Computed values

- Nb2CuC [R-3m]: LAK density of states N(E) averaged over approximately E<sub>F</sub> ± 0.2 eV 0.578 states/eV per atom, Fermi-surface average of v<sub>F</sub> 4.019 10⁵ m/s
- Sr<sub>2</sub>Ge<sub>4</sub>Te<sub>5</sub>S [C2/m, #12]: DD-RSH-CAM calculated bandgap energy 1.09 eV
- Na<sub>2</sub>HgSiS<sub>2</sub>Se<sub>2</sub> [Fmm2, #42]: DFT-LDA (remark: doubtful) direction-averaged hole mass m<sub>h</sub> (harmonic mean) 0.916 m0
- ZrZnAl<sub>2</sub> [Cmmm, #65]: HSE03+SOC V/N 16.9 Å³/atom
- In<sub>4</sub>Al<sub>3</sub>N<sub>7</sub> [R3m, #160]: optB86b-vdW electron effective mass 0.10 m0
- CoNiGeSi<sub>3</sub> [R3m, #160]: GGA-PBEsol V/N 13.2 Å³/atom
- AcZn<sub>2</sub>VN<sub>4</sub> [I-42m, #121]: r²SCAN direction-averaged hole mass m<sub>h</sub> (harmonic mean) 0.696 m0
- NbPtAl [F-43m]: PET-MAD-S 1.6 (machine-learned potential) bulk modulus B<sub>0</sub> 162 GPa
- MgLaAg<sub>2</sub>Cu<sub>2</sub> [P-3m1, #164]: PET-MAD-S 1.6 (machine-learned potential) V/N 19.5 Å³/atom
- Sr<sub>3</sub>Lu<sub>4</sub>O<sub>9</sub> [R3, #146]: HSE calculated smallest valence-to-conduction band gap at the same k-point 4.994 eV
- TaCrSiC<sub>3</sub> [P3m1, #156]: HISS (remark: without LO-TO splitting) maximum zone-center phonon frequency (no LO-TO splitting) 757 cm^-1
- K<sub>5</sub>AuO<sub>2</sub>S [P4/mmm, #123]: MACE-MPA-0+D3(BJ) (machine-learned potential) V/N 27.0 Å³/atom
- Hf<sub>2</sub>NbSi [P4/mmm, #123]: GGA-PBEsol (remark: doubtful) bare c-axis plasma frequency ω<sub>p</sub>,c 3.476 eV, ρλ along the c-axis 17.79 10⁻¹⁶ Ω m²
- CuZn<sub>2</sub>AlTe<sub>4</sub> [I-42m, #121]: r²SCAN E<sub>f</sub> -0.50 eV/atom
- L12 TaIr<sub>3</sub>, at p = 2 GPa: DFT-LDA V/N 14.4 Å³/atom; vs measured: TaIr3 (Pm-3m) at ambient pressure: volume = 14.70 Å³/atom (diffraction)
- Ta2Nb3C2N3 [P-6m2], on the lattice of Ta2Mo3C2N3: r²SCAN average distance from each atom to its closest neighbor 2.190 Å, mean Nb-site bond distance (CN = 6) 2.210 Å
- WRh<sub>3</sub> [I4/mmm, #139], at p = 5 GPa: r²SCAN a 3.826 Å, cell length c 7.595 Å, D<sub>calc</sub> 14.72 g cm⁻³, average distance from each atom to its closest neighbor 2.695 Å, mean Rh-site bond distance (CN = 12) 2.699 Å
- InAlPAs [Pmc2<sub>1</sub>, #26]: PET-OMat-S (machine-learned potential) mean κ<sub>lat</sub> (T = 300 K) 18.00 W/(m K), isotopically pure lattice thermal conductivity κ<sub>pure</sub> at room temperature, averaged over x, y and z 18.04 W/(m K)
- AlGa<sub>2</sub>PAs<sub>2</sub> [I-4m2, #119]: r2SCAN+D4 (remark: doubtful) electron effective mass 0.33 m0
- V<sub>2</sub>Te [I4/mmm, #139]: r²SCAN (remark: doubtful: two programs disagree under PBEsol) bare c-axis plasma frequency ω<sub>p</sub>,c 4.393 eV, ρλ along the c-axis 11.03 10⁻¹⁶ Ω m²
- Ta<sub>2</sub>Se<sub>3</sub> [P2<sub>1</sub>/m, #11]: r2SCAN+SOC density of states N(E) averaged over approximately E<sub>F</sub> ± 0.2 eV 0.374 states/eV per atom
- AlGa<sub>5</sub>N<sub>3</sub>P<sub>3</sub> [Cm, #8]: rVV10 density of states N(E) averaged over approximately E<sub>F</sub> ± 0.4 eV 0.085 states/eV per atom, max. Γ phonon freq. (computed cell) 654.7 cm^-1, enthalpy of mixing ΔH<sub>mix</sub> from the R3m end members Al<sub>2</sub>NP and Ga<sub>2</sub>NP 13.02 meV per atom
- MgCd4S2Se3 [Imm2], +3% biaxial strain in the (001) plane: PET-OMat-S (machine-learned potential) total energy per atom referenced to zero strain 6.737 meV per atom, average of the two in-plane principal stresses (tension taken as positive) 1.285 GPa
- In<sub>2</sub>Ga<sub>5</sub>P<sub>6</sub>Sb [R3m, #160]: r²SCAN E<sub>f</sub> -0.39 eV/atom